Simulation summary

lanthanum ytterbium sulfide La2YbS4 (I-42d), temperature: 300 by r2SCAN meta-GGA → four-phonon scattering fraction for heat-carrying modes at 300 K from the Boltzmann transport equation with r2SCAN 12 %, mean free path above which phonons carry half of the heat at 300 K (Boltzmann transport, r²SCAN) 22.3 nm
lithium calcium scandium oxide LiCa2ScO4 (C2) by r2SCAN meta-GGA → ΔHf -3.12 eV per atom
TiP2OS6 (Fdd2) by r2SCAN meta-GGA → mass per unit volume 1.77 g cm⁻³, ΔE vs. competing phases 28 meV per atom, cohesive energy per atom 4.10 eV per atom
Pb2TeI2 (P-3m1) by vdW-DF3-opt2 → total magnetic moment per atom 0.00 Bohr magnetons per atom
CaCO3 (P2_1) by r2SCAN meta-GGA → mean atomic volume 11.9 Å3/atom [experiment: CaCO3 (R-3c): volume 12.20 Å³/atom (diffraction)]
scandium indium sulfide ScInS3 (R-3) by r²SCAN+rVV10 → calculated Kane parameter Ep for the transition across the lowest direct bandgap 0.30 eV, calculated optical absorption edge minus bandgap 0.29 eV
Rb2Li2HfSe4 (C222) by r2SCAN meta-GGA → mass per unit volume 4.17 g cm⁻³, cohesive energy per atom 3.86 eV per atom
calcium iron silver arsenide CaFeAgAs2 (P2_1/c) by HSE06 hybrid DFT → calculated VBM–CBM gap 0.91 eV